Computed values

Cu8O40SnTi15 (P1, No. 1) by HSE (remark: the magnetic order is undecided) => max. atomic moment 0.76 μB, spontaneous magnetization 0.00 T, FM stabilisation energy against the most favourable competing order -7 meV per magnetic atom
KPbIO6 (P312) by r²SCAN => V/N 16.8 Å³ per atom
TlNd4Te3 (I4/mmm) by r2SCAN+rVV10 (remark: 4f levels left out) => computed E_gap 0.00 eV
Hf3NZr(001) (Cm, No. 8) by RPBE => hydrogen adsorption energy calculated with the RPBE functional -0.98 eV
Al3CHf5(10-10) (P63/mcm, No. 193) by RPBE (remark: on (10−10), next to Al and Hf) => DFT-RPBE energy of side-by-side H2O dissociation products -1.99 eV
AgMg8O32P8Sr3 (P-1, No. 2) by PBE0 => V/N 13.7 Å³ per atom
Lu2CBi (P63/mmc) by r²SCAN => ρ 11.34 g/cm³, decomposition energy ΔE_d (compound minus competing phases) -34 meV/atom, E_coh 5.39 eV atom⁻¹, total DOS at the Fermi energy 0.23 per eV per atom
CaCu2S2(0001) (P-3m1, No. 164) by r²SCAN => E_surf 0.43 J/m^2
Mg7Cd8GeSe8S8 (Cm) by HSEsol => computed E_gap 2.18 eV
Ga2Ti (I41/amd, No. 141) by r²SCAN => particle elongation (Gibbs–Wulff construction) 1, equilibrium crystal shape (ECS) flatness 1.1, surface energy weighted by Wulff facet area fractions 1.31 J/m^2, energy of formation of a 5 nm nanocrystal -0.316 eV atom⁻¹
Ag8Mg16InGa7Te32 (I-42m), (100) surface by r²SCAN => E_surf 0.87 J/m^2
Cd2CuInS4(110) (I-42m, No. 121) by r²SCAN => E_surf 0.49 J/m^2
La8Sc7InO24 (P-1), (02-3) surface by r²SCAN => E_vac − E_VBM 6.04 eV
Ga2La5Ru3 (I213, No. 199) by r²SCAN => bulk modulus K 75 GPa
Tb2MgGe2 (P4/mbm), (221) surface by GGA-PBEsol => work function Φ 3.65 eV
Ag3Ca4In (R-3m, No. 166) by r²SCAN => ρ 4.81 g/cm³, decomposition energy ΔE_d (compound minus competing phases) 16 meV/atom, E_coh 2.78 eV atom⁻¹, total DOS at the Fermi energy 0.44 per eV per atom
RuO2 (Pa-3) by r²SCAN => max. atomic moment 0.57 μB, spontaneous magnetization 0.00 T, magnitude of the spin polarisation P at the Fermi energy 0.00 %, FM stabilisation energy against the most favourable competing order -6 meV per magnetic atom
Ga4O9V2 (C2/m, No. 12) by HSE => computed smallest direct gap 3.28 eV, ρ 5.41 g/cm³, decomposition energy ΔE_d (compound minus competing phases) 4 meV/atom
Sb2Se3 (P21/c, No. 14) by r2SCAN+rVV10 => total magnetic moment per atom 0.00 μ_B/atom
Er2CuGa (P4/mmm) by r²SCAN => ρ 9.32 g/cm³, decomposition energy ΔE_d (compound minus competing phases) 40 meV/atom, total DOS at the Fermi energy 0.54 per eV per atom
MgGeAs2 (I-42d), gap: HSE06, wavelength: 589, thickness: 500 by r²SCAN => computed E_P at the smallest direct gap 4.32 eV
CuPdSc2(110) (P4/mmm, No. 123) by r²SCAN => work function Φ 3.56 eV
F48Ga7MnTa8 (P1, No. 1) by PBE0 => computed E_gap 2.67 eV
GdOF (R-3m) by an estimate of Ce³⁺'s light (PBEsol ΔSCF and a learned potential's force constants) => estimated ΔE_Stokes(Ce³⁺) 0.12 eV, predicted full width at half maximum of each of the two Ce³⁺ emission sub-bands at 300 K 144 meV
Mg8N6Zn (P-1, No. 2) by HSE => computed E_gap 2.46 eV
N6Zr5 (C2/m, No. 12), interstitial Zn atom by r²SCAN (remark: with one Zr atom pushed out of its site) => voltage for inserting one zinc atom 0.06 V, relaxation volume of one Zn interstitial 1.2 Å³
YAu2 (I4/mmm) by r²SCAN => bulk modulus K 108 GPa
In26N27Sb (F-43m, No. 216) by r2SCANh => total magnetic moment per atom 0.00 μ_B/atom
Ag2O9Ti4 (C2/m, No. 12) by r2SCAN, of the electrons alone, at long wavelengths => optical birefringence 0.034, n 2.316
FeBi2 (I4/mcm) by r²SCAN => bulk modulus K 67 GPa
F2N5PS3 (R3m, No. 160), interstitial H atom by the study of a defect (r2SCAN+rVV10, against HSE06's band edges) => mid-gap defect formation energy in the most favourable chemical-potential limit 0.43 eV
RbTbTe2 (R-3m, No. 166) by r2SCAN+rVV10 => V/N 36.9 Å³ per atom